## TaWS₂Te₂ in P6̄m2
HSE06+D3(BJ) results
remark: doubtful: a reported test of magnetic order or of stability may not show what is said of it
density of states N(E) averaged over approximately EF ± 0.4 eV: 0.544 states/eV per atom

## HfPtGe in Pnma
r2SCAN results
unit-cell parameter a: 6.636 angstrom
b lattice parameter: 3.962 angstrom
lattice constant c: 7.663 angstrom
mass density: 14.71 g/cm^3
mean nearest-neighbour distance: 2.590 angstrom
shortest interatomic contact: 2.508 angstrom
experiment: a = 6.603, b = 3.95, c = 7.617 Å (quoted from experiment, on the paper's own axes)

## CdGeTeO₆ in P312, neutral Te interstitial (Teᵢ), 27-atom supercell, elemental reference states
BEEF-vdW results
remark: doubtful: it includes the strain energy of another functional's geometry
formation energy E_f: 5.49 eV

## TiCo₂Se₃ in P2₁/m
r2SCAN+rVV10 results
density of states N(E) averaged over approximately EF ± 0.4 eV: 0.397 states/eV per atom
spin polarization near the Fermi level: -69.37 %
largest atomic spin magnetic moment: 1.859 μ_B